First-principles data

Q: What does DFT (LDA) give for monoclinic GaSbS2 (P2/c)?
A: The volume per atom is 21.1 Å³/atom.

Task: estimate the EAM (force field) result for orthorhombic Fe4Pd3Pt (C222).
Answer: volume per atom 13.1 Å³/atom

Task: estimate the DFT (r2SCAN) result for Ga3AlPAs3 (Pmm2) (-1.5% uniaxial strain along [010]).
Answer: volume per atom 22.0 Å³/atom

Task: estimate the r2SCAN+rVV10+SOC result for In4NP2As (Pmm2).
Answer: volume per atom 23.1 Å³/atom

Q: What does DFT (r2SCAN) give for orthorhombic SrSn3Se4 (Cmmm)?
A: The volume per atom is 28.4 Å³/atom.

Q: What does DFT (LDA) give for cubic SiTe (F-43m)?
A: The volume per atom is 32.3 Å³/atom.

Task: estimate the hybrid DFT (HSE06) result for rhombohedral In2Al5Sb4As3 (R3m).
Answer: volume per atom 28.1 Å³/atom

Task: estimate the DFT-PBEsol result for rhombohedral Ca3Zn3BiAs2H3 (R3).
Answer: volume per atom 17.6 Å³/atom

Task: estimate the SOGGA result for tetragonal Sc2FeCuCo4C2 (I4/mmm).
Answer: volume per atom 10.8 Å³/atom

Task: estimate the r2SCAN+SOC result for Zr2MoCu (P4/mmm).
Answer: volume per atom 18.0 Å³/atom

Q: What does DFT (LDA) give for SnTe (P3m1)?
A: The volume per atom is 30.9 Å³/atom.
Measurements on SnTe (Fm-3m) find a volume of 31.55 Å³/atom (diffraction).

Task: estimate the HISS result for cubic AgTlInAlF6 (F-43m).
Answer: volume per atom 15.6 Å³/atom

Task: estimate the MACE-MPA-0+D3(BJ) (machine-learned potential) result for monoclinic CaCdSn3O8 (Cm).
Answer: volume per atom 13.9 Å³/atom

Task: estimate the MACE-MPA-0 (machine-learned potential) result for orthorhombic ZnPbHg2SeTe3 (Pmm2).
Answer: volume per atom 35.7 Å³/atom

Task: estimate the DFT (r2SCAN) result for hexagonal ScHfN2 (P63/mmc).
Answer: volume per atom 11.6 Å³/atom

Task: estimate the hybrid DFT (HSE06) result for rhombohedral Fr4ZnSb2 (R-3m).
Answer: volume per atom 56.1 Å³/atom

Q: What does optB88-vdW give for scheelite-type BaWO4 (I41/a)?
A: The volume per atom is 16.8 Å³/atom.

Q: What does DFT (LDA) give for orthorhombic NbPt (Amm2)?
A: The volume per atom is 15.9 Å³/atom.

Task: estimate the Stillinger-Weber (force field) result for orthorhombic CdHg2Zn3Te6 (Pmm2).
Answer: volume per atom 31.0 Å³/atom

Q: What does hybrid DFT (HSE06) give for tetragonal BaZn3Ga (I4mm)?
A: The volume per atom is 22.7 Å³/atom.

Task: estimate the r2SCAN+SOC result for L12 Pt3In (Pm-3m) (+1.2% uniaxial strain along [001]).
Answer: volume per atom 16.2 Å³/atom
When unstrained Pt3In (Pm-3m) is measured, the volume is 15.86 Å³/atom (diffraction).

Q: What does PET-OMat-S (machine-learned potential) give for tetragonal RbNa2TaSe4 (I-42m)?
A: The volume per atom is 33.1 Å³/atom.

Task: estimate the DFT-PBEsol result for monoclinic SrHfV2O8 (C2/m) (+0.75% strain applied along the [001] axis).
Answer: volume per atom 15.3 Å³/atom

Task: estimate the hybrid DFT (HSE06) result for monoclinic Pt2Ag5 (C2/m).
Answer: volume per atom 16.8 Å³/atom

Q: What does PET-OMat-S (machine-learned potential) give for rhombohedral LuAlO3 (R3c)?
A: The volume per atom is 10.3 Å³/atom.

Task: estimate the r2SCAN+SOC result for TiNbAu (P4/nmm) (at 16 GPa).
Answer: volume per atom 15.8 Å³/atom

Task: estimate the DFT (LDA) result for Pb2TeBr2 (R-3m).
Answer: volume per atom 32.7 Å³/atom

Q: What does DFT (LDA) give for ScCu4Al (F-43m)?
A: The volume per atom is 13.1 Å³/atom.

Q: What does DFT-PBEsol give for rhombohedral BeHg2ZnTe4 (R3m)?
A: The volume per atom is 29.6 Å³/atom.

Q: What does optB88-vdW give for orthorhombic WAlS4 (Cmmm)?
A: The volume per atom is 19.3 Å³/atom.

Q: What does DFT-PBEsol give for cubic CdRhNiIn (F-43m)?
A: The volume per atom is 15.4 Å³/atom.

Q: What does DFT-PBEsol give for orthorhombic La2NiZn (Amm2)?
A: The volume per atom is 24.1 Å³/atom.